Computed values

GaAl2P2Sb [Imm2], selenium substituting for antimony (Se_Sb), 1 of 5 replaced by PET-OMAD-S (machine-learned potential) → substitution energy -1.18 eV
TiSnS2Se2 [P3m1], phosphorus substituting for selenium (P_Se) (site 3 of 4), 1 of 16 replaced by HSE12 → calculated widest gap near the Fermi level 0.452 eV, calculated gap between filled and empty levels 0.000 eV
ordered Hf0.2Ti0.8N [I4/mmm], bismuth substituting for hafnium (Bi_Hf), 1 of 5 replaced by DFT (LDA) → density of states within about 0.4 eV of the Fermi level 0.431 states/eV per atom
HfPd14Al [P4/mmm], neutral palladium vacancy (V_Pd) (site 2 of 5), cell size N_atoms = 32 by DFT-r2SCAN → mean outward shift of the defect site's first shell of neighbours -0.023 Å, largest shift of a host atom 0.035 Å
ordered Sr0.5Ca0.5NbO3 [I-42m] by DFT-PBEsol → density of states within about 0.2 eV of the Fermi level 0.281 states/eV per atom
GeSiC [I-4m2], (100) face, 6.6 Å thick by r²SCAN+D3(BJ) → surface energy 1.64 J/m2
ordered Mg0.25Cd0.75S0.75Se0.25 [P3m1], (11-20) face, 8.3 Å thick by DFT-HSE06 → electron affinity 3.73 eV
tetragonal BiOBr [P4/nmm], neutral bismuth vacancy (V_Bi), 24-site supercell, all Δμ = 0 relative to the elemental phases by SevenNet-0+D3(BJ) (machine-learned potential) → defect formation energy 6.05 eV
Zr3Ir2AuAl3 [P-62m] by DFT-PBEsol (remark: without LO-TO splitting) → top optical phonon 328 cm-1
Co2Ni8Zn [C2/m] by DFT-HSE06 → calculated band gap 0.00 eV
Ag2CuSiS4 [I-4], indium substituting for silicon (In_Si), 1 of 4 replaced by DFT-PBEsol → substitution energy 1.27 eV
Y2IrNiAl [Imm2] by SevenNet-0 (machine-learned potential) → energy of formation -0.77 eV/atom
SrI2-type EuI2 by DFT-PBEsol → energy of formation -1.82 eV/atom; vs experiment: EuI2 (P21/c): formation enthalpy = -574.6 kJ/mol (298 K, Knudsen effusion)
Sr4SnO6 [R-3c], bismuth substituting for tin (Bi_Sn), 1 of 4 replaced by DFT-r2SCAN (remark: doubtful) → calculated widest gap near the Fermi level 1.785 eV
SnGa4S7 [Pc], P substituting for S (site 4 of 7), 1 in 14 by DFT-HSE06 (remark: doubtful: it includes the strain energy of another functional's geometry) → substitution energy 2.29 eV
K2LaO6I [Fm-3m] by DFT-HSE06 → calculated widest gap near the Fermi level 4.333 eV, calculated gap between filled and empty levels 4.333 eV
Cs2IrClBr5 [I4mm], (100) face, 14.7 Å thick by MACE-MPA-0 (machine-learned potential) → surface energy 0.08 J/m2
α-FeSi2, rhenium substituting for iron (Re_Fe), 1 of 8 replaced by BEEF-vdW → density of states within about 0.4 eV of the Fermi level 0.353 states/eV per atom
BaNiGa2 [Cmcm], (001) face, 10.6 Å thick by DFT-r2SCAN → work function 3.21 eV
ordered Na0.5Li2.5TeF [I4/mmm] by DFT-PBEsol (remark: doubtful) → static permittivity 38.5
MgYNi4 [F-43m], neutral Mg vacancy, 24-atom cell, from the pure elements by r²SCAN+rVV10 → defect formation energy 1.43 eV
PdPbF6 [R-3m], (11-20) face, 3.7 Å thick by r²SCAN+rVV10 → ionization energy 8.34 eV
ordered CoGe0.625Si0.375 [R3], palladium substituting for cobalt (Pd_Co) (site 4 of 4), 1 of 16 replaced by DFT-PBEsol → density of states within about 0.4 eV of the Fermi level 0.389 states/eV per atom
Sr3PtPd8 [C2/m], cadmium substituting for palladium (Cd_Pd) (7-fold site), 1 of 24 replaced by DFT-PBEsol → density of states within about 0.4 eV of the Fermi level 0.608 states/eV per atom
LaRh2Cu4 [I4/mmm] by DFT-HSE06 → density of states within about 0.4 eV of the Fermi level 0.588 states/eV per atom
Gd5Se2O10Br3 [C2/m], niobium substituting for selenium (Nb_Se), 1 of 4 replaced by DFT-r2SCAN → calculated widest gap near the Fermi level 2.481 eV, calculated gap between filled and empty levels 1.380 eV
Co2NiAl5 [R-3m], mercury substituting for aluminum (Hg_Al) (site 3 of 3), 5% Hg-doped by DFT-r2SCAN → density of states within about 0.4 eV of the Fermi level 0.620 states/eV per atom, spin polarisation near the Fermi level -51.63 %, net spin moment of the cell 16.59 μB, largest spin moment on one atom 1.792 μB
W2TiMoSe8 [Pmm2] by DFT-r2SCAN → density of states within about 0.4 eV of the Fermi level 0.296 states/eV per atom
YS, film with its surfaces parallel to the (001) planes, ≈11 Å thick, Y → Mn substitution at the outermost Y sites by PBEsol+SOC → work function 4.31 eV
Pd8Cu, (110) film, about 12 Å thick ({100} on the underlying cubic axes) by DFT-PBEsol → density of states within about 0.2 eV of the Fermi level 1.651 states/eV per atom
La6P5S [C2/m], neutral P vacancy (site 2 of 3), 36-atom cell by DFT-r2SCAN → density of states within about 0.4 eV of the Fermi level 0.328 states/eV per atom
NbIrZn [P-62m], Mg substituting for Zn, 1 in 9 by DFT-PBEsol → density of states within about 0.4 eV of the Fermi level 0.724 states/eV per atom